Calculated properties

cinnabar-type HgSe (P3221) / rVV10 / average volume per atom: 27.6 Å³ per atom [lab value: HgSe (F-43m): volume 28.15 Å³/atom (diffraction)]
AsBiGaIn (P$\bar{4}$m2) / hybrid DFT (HSE06) / average volume per atom: 30.1 Å³ per atom
IrO$_{2}$Pd (R$\bar{3}$m) / r²SCAN+rVV10 / average volume per atom: 12.5 Å³ per atom
BaClNSr (R3m) / DFT (r2SCAN) / average volume per atom: 25.3 Å³ per atom
CdCl$_{3}$FKRb (Imm2) / DFT (LDA) / average volume per atom: 24.5 Å³ per atom
CsSbO2 (C2/c) / OFR2 / average volume per atom: 23.2 Å³ per atom
Cl$_{2}$Hg$_{3}$Te$_{2}$ (I2$_{1}$3) / SevenNet-l3i5 (machine-learned potential) / average volume per atom: 32.5 Å³ per atom [lab value: volume 29.01 Å³/atom (diffraction)]
CdPbSe$_{2}$Sn$_{2}$Te$_{2}$ (Pmmm) / hybrid DFT (HSE06) / average volume per atom: 29.3 Å³ per atom
SrZn (R$\bar{3}$m) / optB88-vdW / average volume per atom: 34.0 Å³ per atom
CsRb2AuF4 (Imm2) / PBE0 / average volume per atom: 22.9 Å³ per atom
InScZr (Cmcm) / DFT (PBEsol) / average volume per atom: 21.8 Å³ per atom
AuBaMg$_{2}$Pt (I4mm) / r²SCAN+SOC / average volume per atom: 23.8 Å³ per atom
Al5P3Se3 (Pmm2) / PET-MAD-S 1.6 (machine-learned potential) / average volume per atom: 22.5 Å³ per atom
RbS$_{2}$Y (R$\bar{3}$m), pressure: 1 GPa / PET-OMAD-S (machine-learned potential) / average volume per atom: 25.8 Å³ per atom [lab value: RbS2Y (R-3m) at ambient pressure: volume 26.95 Å³/atom (302 K, diffraction)]
Cu$_{2}$PdY (Fm$\bar{3}$m) / SCAN+rVV10 / average volume per atom: 16.1 Å³ per atom
HfMg$_{2}$O$_{4}$ (C2/m), -0.75% (100) biaxial strain / DFT (PBEsol) / average volume per atom: 12.6 Å³ per atom
VTiCN (R3m), at 7.5 GPa / PET-OMat-S (machine-learned potential) / average volume per atom: 9.1 Å³ per atom
Au$_{2}$BaMg$_{2}$ (I4/mmm) / DFT (LDA) / average volume per atom: 23.5 Å³ per atom
MoSSe (Pmn2$_{1}$) / vdW-DF3-opt2 / average volume per atom: 19.4 Å³ per atom
Y2RhNi (P4/mmm) / hybrid DFT (HSE06) / average volume per atom: 19.5 Å³ per atom
Mg3AlGaO6 (R3m) / DFT (LDA) / average volume per atom: 10.6 Å³ per atom
Ta2V (P4/nmm) / hybrid DFT (HSE06) / average volume per atom: 16.5 Å³ per atom
CuNbPt$_{2}$ (Pmmm) / PET-OMat-S (machine-learned potential) / average volume per atom: 15.2 Å³ per atom
AsSc$_{4}$Se$_{3}$ (Cmmm), +2% (001) biaxial strain / DFT (PBEsol) / average volume per atom: 20.2 Å³ per atom
As$_{3}$Cl$_{2}$ISr$_{6}$ (C2/m) / DFT (r2SCAN) / average volume per atom: 33.1 Å³ per atom
Al$_{6}$CuRh (Fm$\bar{3}$m) / DFT (r2SCAN) / average volume per atom: 14.5 Å³ per atom
CuNb$_{2}$O$_{6}$ (P$\bar{1}$) / MACE-MPA-0 (machine-learned potential) (remark: not the ground state) / average volume per atom: 13.0 Å³ per atom [lab value: CuNb2O6 (Pbcn): volume 11.26 Å³/atom (diffraction)]
AlCd$_{4}$InSi$_{2}$Sr$_{2}$ (C2), pressure: 1.5 GPa / OFR2 / average volume per atom: 22.7 Å³ per atom
ordered PbS$_{0.75}$Te$_{0.25}$ (R3m) / HISS+SOC (remark: doubtful: it relaxed to a cell whose proportions differ from the given one's by over 8%) / average volume per atom: 31.3 Å³ per atom
NaBa4CuC2O10 (I-42m), at 12 GPa / DFT (r2SCAN) / average volume per atom: 12.9 Å³ per atom
GeMg$_{2}$S$_{6}$Sn (R3) / SevenNet-l3i5 (machine-learned potential) / average volume per atom: 20.5 Å³ per atom
Ru$_{2}$Ta (P6$_{3}$/mmc) / HISS+SOC / average volume per atom: 14.7 Å³ per atom